Calculated properties

| crystal | space group | system | functional | remark | incompressibility [GPa] | experiment |
|---|---|---|---|---|---|---|
| ScTaGa2 | Pmmm, no. 47 | - | MACE-MPA-0 (machine-learned potential) | - | 122 | - |
| MgZn2Se3 | P3m1, no. 156 | - | LDA | - | 62 | - |
| Ge3As4 | Fd-3m, no. 227 | - | PET-OMAD-S (machine-learned potential) | - | 66 | - |
| Al3As2Sb | P3m1, no. 156 | - | PBEsol | - | 64 | - |
| GaAlAsBi | I2_12_12_1, no. 24 | on the lattice of GaAlAsSb | PBEsol | - | 67 | - |
| RuCoTiSi6 | I4mm, no. 107 | - | PET-OMat-S (machine-learned potential) | - | 144 | - |
| Zn2PI | P3m1, no. 156 | - | PBE+D3(BJ) | - | 35 | - |
| WMo3S8 | Cmcm | - | rev-vdW-DF2 | - | 63 | - |
| TiAgAl | P3m1, no. 156 | - | EAM (force field) | - | 86 | - |
| YIn2AlO6 | R3, no. 146 | - | PBEsol | - | 163 | - |
| YSc7N8 | Cmmm, no. 65 | - | SevenNet-0 (machine-learned potential) | - | 196 | - |
| ScSi2TaO8 | I-4m2, no. 119 | - | MACE-MPA-0+D3(BJ) (machine-learned potential) | - | 215 | - |
| Li2Fe3NbO8 | R-3m, no. 166 | - | MACE-MPA-0 (machine-learned potential) | not the ground state | 110 | - |
| sphalerite-type CdSe | - | - | LDA | - | 58 | CdSe (P63mc): bulk modulus 53 GPa |
| Sn3N4 | I-43d, no. 220 | - | PET-OMat-S (machine-learned potential) | - | 91 | Sn3N4 (γ, spinel, Fd-3m): bulk modulus 149 GPa (equation of state) |
| ZrNbC2 | P4/mmm, no. 123 | - | PBE | - | 260 | - |
| WMoN2 | P6_3/mmc, no. 194 | - | PBE | - | 367 | - |
| RhAl3 | Pm-3m, no. 221 | - | WC | - | 146 | - |
| InGa2N3 | P3m1, no. 156 | - | PBEsol | - | 163 | - |
| Rb3Sr | Pm-3m, no. 221 | - | LDA | - | 5 | - |
| Cs2BaHfS4 | P-3m1, no. 164 | - | PET-OMat-S (machine-learned potential) | - | 24 | - |
| PtPdAu2 | P2/m, no. 10 | - | EAM (force field) | - | 191 | - |
| HfTi3NbN5 | I4mm, no. 107 | - | PET-OMat-S (machine-learned potential) | - | 270 | - |
| PtMg2 | Fm-3m, no. 225 | - | PBE | - | 69 | - |
| MgPt4Sn | F-43m, no. 216 | - | SevenNet-0 (machine-learned potential) | - | 161 | - |
| TiVO4 | Pc | - | MACE-MPA-0 (machine-learned potential) | - | 154 | - |
| IrNiGeSi | Pm, no. 6 | - | PET-OMat-S (machine-learned potential) | - | 165 | - |
| zinc-blende GaN | F-43m | - | PBE | - | 170 | GaN (hexagonal, P63mc): bulk modulus 188 GPa |
| WO3 | Pm-3m, no. 221 | - | PBE | - | 232 | WO3 (P21/c): bulk modulus 27 GPa |
| hexagonal diamond Si | P6_3/mmc, no. 194 | - | GFN1-xTB (tight binding) | - | 83 | Si (Fd-3m): bulk modulus 97.8 GPa |
| ScInN2 | R-3m, no. 166 | - | PBEsol | - | 196 | - |
| Co3IrSi4 | R3, no. 146 | - | MACE-MPA-0 (machine-learned potential) | - | 252 | - |